Calculated properties

Compound & Symmetry & System & expt. & Method & Remark & Result \\
\hline
tetragonal GdCuInO4 & I4mm, no. 107 & - & - & PBEsol & - & magnetic moment 1.00 μ_B/atom \\
L12 Pd3Au & - & - & - & PET-OMat-S (machine-learned potential) & without LO-TO splitting & highest phonon wavenumber at q = 0 (without LO–TO splitting) 194 cm⁻¹ \\
BiGaSeTe2 & - & sheet & - & MACE-MPA-0 (machine-learned potential) & - & average in-plane Young's modulus Y2D 44.80 N/m \\
B3 zinc(II) oxide & - & -1.5% isotropic strain within the (111) plane & unstrained ZnO (P63mc): volume 11.90 Å³/atom (293 K, diffraction) & r2SCAN & - & average volume per atom 11.6 Å3/atom \\
33R-carborundum & - & +1.6% uniaxial deformation along [0001] & unstrained SiC (alpha, wurtzite, P63mc): electron mass 0.6 m_e (300 K) & PBEsol & - & effective mass of electrons 0.49 m0 \\
ScGa2AlS6 & R3 & - & - & WC & - & effective mass of electrons 0.37 m0 \\
monoclinic CuBiS3 & C2/m, no. 12 & under 6 GPa pressure & - & PBEsol & doubtful & electronic DOS in a window of about ±0.2 eV centered on the Fermi energy 0.067 states/eV per atom \\
monoclinic SnTiMoTe6 & Cm, no. 8 & -0.5% isotropic strain within the (001) plane & - & rev-vdW-DF2 & - & average volume per atom 27.2 Å3/atom \\
trigonal Hf3TiAl2C2 & P-3m1, no. 164 & 17% unlike-species pairs, P-3m1 ordering & - & r2SCAN & - & average volume per atom 15.9 Å3/atom \\
rhombohedral MgZnGe2O6 & R3, no. 146 & -0.8% uniaxial deformation along [0001] & - & PBEsol & - & average volume per atom 9.8 Å3/atom \\
Sc2InN3 & P-3m1 & - & - & PET-OMat-S (machine-learned potential) & - & average volume per atom 12.0 Å3/atom \\
rhombohedral In2GaAlS6 & R3, no. 146 & - & - & SevenNet-0 (machine-learned potential) & - & frequency of the lowest Γ-point optical mode (negative values denote imaginary frequencies) 29.82 cm⁻¹ \\
TaTeSe & - & atomically thin sheet & - & PBEsol & - & formation energy from the elements -0.56 eV per atom \\
trigonal Na2LiF3 & P-3m1, no. 164 & +2% isotropic strain within the (0001) plane & - & PBE & doubtful & frequency of the lowest Γ-point optical mode (negative values denote imaginary frequencies) 70.68 cm⁻¹ \\
AgSbBr4 & - & sheet & - & PET-MAD-S 1.6 (machine-learned potential) & - & average in-plane Young's modulus Y2D 14.40 N/m \\
monoclinic CoPt2NiSi4 & Pm, no. 6 & +1% isotropic strain within the (001) plane & - & PBE & - & d_max from Co to its first coordination shell 2.835 angstrom; out-of-plane strain normal to (001) -0.865 % \\